Calculated properties

Crystal, Space group, System, Theory, Remark, Result, measured
PdSe2, Pa-3, -, r2SCAN+SOC, -, calculated band gap 0.0 eV, "PdSe2 (distorted pyrite-type orthorhombic, Pbca): band gap = 0.4 eV"
Ge2HfO8Sn, "Cmm2, orthorhombic", +2.25% biaxial strain in the (001) plane, DFT (PBEsol), -, "energy relative to the unstrained cell 10.55 meV/atom; mean in-plane stress, positive in tension 6.987 GPa", -
Se2Te2VW, "P-6m2, hexagonal", on the lattice of WMoSe2Te2, DFT (PBE), -, net moment 0.1 μB per atom, -
GeMg2O6Sn, "R3, rhombohedral", -, SevenNet-l3i5 (machine-learned potential), -, lowest optical phonon at the zone centre (negative if imaginary) 160.9 cm⁻¹, -
HfVO4, Pmn21, -, PBE+U, -, net moment 0.2 μB per atom, -
epsilon-GaTe, P-6m2, -, PBE+D3(BJ), -, volume 30 Å³ per atom, GaTe (C2/m): volume = 29.94 Å³/atom (diffraction)
HfNbSi2, "Pmc2_1, orthorhombic", -, r2SCAN+SOC, -, density of states within about 0.2 eV of the Fermi level 0.432 states/eV per atom, -
hexagonal AlO3Y, "P6_3/mmc, hexagonal", -, MACE-MPA-0 (machine-learned potential), -, energy relative to the I4/mcm structure 28.67 meV/atom, -
MnGe, P213, on the lattice of RuGe, r2SCAN meta-GGA, doubtful, density of states within about 0.2 eV of the Fermi level 0.524 states/eV per atom; spin polarisation near the Fermi level -17.07 %, -
Co2B, I4/mcm, -, DFT (PBE), -, volume 9 Å³ per atom, volume = 8.85 Å³/atom (diffraction)
Al3GaIn2N6, "Cm, monoclinic", -1.2% biaxial strain in the (001) plane, MACE-MPA-0 (machine-learned potential), -, "energy relative to the unstrained cell 3.269 meV/atom; mean in-plane stress, positive in tension -3.599 GPa", -
BiHf2LiO6, "C2/m, monoclinic", +0.8% biaxial strain in the (001) plane, HSE06@PBE, -, calculated smallest direct gap 4.357 eV, -
γ-Ge3N4, Fd-3m, -, DFT (PBEsol), without LO-TO splitting, top optical phonon 826 cm⁻¹, "highest zone-centre phonon = 854 cm⁻¹ (polycrystal, Raman)"
SSeSn, "P3m1, trigonal", P3m1 order with 20% unlike pairs, r2SCAN+D3(BJ), -, energy of formation -0.5 eV per atom, -
WVS2Se2, P3m1, +1% biaxial strain in the (0001) plane, r2SCAN+rVV10, -, calculated band gap 0.0 eV, -
In2O3, "P-3m1, trigonal", -, GW (G₀W₀@PBE), -, calculated smallest direct gap 1.295 eV, "In2O3 (cubic, Ia-3): band gap = 2.8 eV"